{"compound": "Ge(SeO3)2", "space_group": "P21/c", "method": "HSE", "formation energy per atom [eV per atom]": -1.04}
{"compound": "Co20Ga3B6", "space_group": "Fm-3m", "method": "r²SCAN", "elastic shear modulus [GPa]": 88, "Young's modulus [GPa]": 233}
{"compound": "LaCu4Al2", "space_group": "Pnma", "method": "DFT-LDA", "theoretical density [g/cm3]": 7.08, "energy relative to competing phases [meV per atom]": 14, "DOS(E_F) [per eV per atom]": 0.35}
{"compound": "clinopyroxene CaZnGe2O6", "method": "r2SCAN (on a learned potential's structures, which DFT didn't relax again where its forces were small, with any size correction from that potential's own relaxations)", "remark": "here with no correction for the supercell's size", "3D O vacancy migration barrier [eV]": 2.52}
{"compound": "ZrAu3", "space_group": "Pmmn", "method": "r²SCAN", "theoretical density [g/cm3]": 15.49, "energy relative to competing phases [meV per atom]": -20, "DOS(E_F) [per eV per atom]": 0.50}
{"compound": "Sc4MgRh", "space_group": "F-43m", "method": "r²SCAN", "mean atomic volume [Å³ per atom]": 22.2}
{"compound": "insoluble anhydrite (anhydrous calcium sulfate)", "method": "r2SCAN+rVV10", "mean atomic volume [Å³ per atom]": 12.5, "measured": "volume 12.72 Å³/atom (diffraction)"}
{"compound": "Hf2SnSb3", "space_group": "P-4m2", "method": "r2SCAN+rVV10", "elastic shear modulus [GPa]": 48, "Young's modulus [GPa]": 123}
{"compound": "Er2TeSe2", "space_group": "Immm", "method": "r2SCAN+rVV10", "theoretical density [g/cm3]": 6.74, "energy relative to competing phases [meV per atom]": 17}
{"compound": "ordered MnFe2Ge0.5Si0.5", "space_group": "R-3m", "system": "(11-20) surface", "method": "r²SCAN", "γ_surf [J m⁻²]": 1.88}
{"compound": "Cu2ZnSiTe2Se2", "space_group": "C2", "system": "face: (1 0 1)", "method": "a search for surface states (r2SCAN)", "calculated portion of the bandgap spanned by surface states [eV]": 0.40, "calculated in-gap extent of occupied surface states above the bulk VBM [eV]": 0.00, "calculated extension of empty surface states into the gap from the conduction band edge [eV]": 0.40}
{"compound": "L10 titanium monoaluminide", "system": "(110) surface", "method": "r²SCAN", "γ_surf [J m⁻²]": 1.69}
{"compound": "Hf6Zr3N", "space_group": "Cmc21", "method": "r2SCAN+rVV10", "elastic shear modulus [GPa]": 68, "Young's modulus [GPa]": 171}
{"compound": "Ba3Sb2O8", "space_group": "R-3m", "method": "r²SCAN", "calculated band-gap energy [eV]": 3.59}
{"compound": "Sc2S", "space_group": "P4/nmm", "method": "GGA-PBEsol", "elastic shear modulus [GPa]": 46, "Young's modulus [GPa]": 115}
{"compound": "ordered MgTe0.75Se0.25", "space_group": "P-4m2", "method": "the study of doping limits (r2SCAN+rVV10, against HSE06's band edges)", "n-type doping limit below the CBM [eV]": -0.35, "p-type doping limit relative to the valence band maximum [eV]": 0.33}
{"compound": "ZrPd3Si3", "space_group": "Cmcm", "method": "r²SCAN", "theoretical density [g/cm3]": 7.79, "energy relative to competing phases [meV per atom]": 7, "cohesive energy E_c [eV per atom]": 5.30, "DOS(E_F) [per eV per atom]": 0.26}
{"compound": "Sr4Ca11CrO16", "space_group": "I4/mmm", "method": "r2SCAN0", "mean atomic volume [Å³ per atom]": 14.4}
{"compound": "CaCu9Si2", "space_group": "I41/amd", "system": "(211) surface", "method": "r²SCAN", "γ_surf [J m⁻²]": 1.50}
{"compound": "PtAgBi2", "space_group": "P-3m1", "system": "(10-10) surface", "method": "RPBE", "H adsorption energy (RPBE) [eV]": 0.078, "RPBE adsorption energy of CO [eV]": -0.42, "RPBE-calculated ΔE_ads(H) − ΔE_ads(CO) [eV]": 0.50}
{"compound": "Mn2FeSi", "space_group": "F-43m", "method": "r²SCAN", "net magnetic moment μ [μB/atom]": 0.50}
{"compound": "Pb4TiO6", "space_group": "Cc", "method": "HSE", "net magnetic moment μ [μB/atom]": 0.00}
{"compound": "Sc3Ni6Ge2", "space_group": "Im-3m", "system": "(110) surface", "method": "r²SCAN", "remark": "on the ScNiGe side of (110), next to Ge and Sc", "H2 dissociated-state energy with the fragments next to each other (r2SCAN meta-GGA) [eV]": -1.34}
{"compound": "praseodymium orthogallate", "space_group": "Pnma", "method": "r2SCAN, harmonic", "lowest Γ-point optical phonon frequency (r2SCAN, negative if imaginary) [1/cm]": 88, "max. phonon frequency at q = 0 (r2SCAN, without NAC) [1/cm]": 701, "lowest r2SCAN vibrational frequency among modes that double the unit cell (negative for an imaginary mode) [1/cm]": 69, "r²SCAN minimum phonon frequency (negative if imaginary, otherwise set to 0) [1/cm]": 0, "ω_max (r2SCAN) [1/cm]": 701, "mean vibrational frequency from the r²SCAN functional [1/cm]": 325}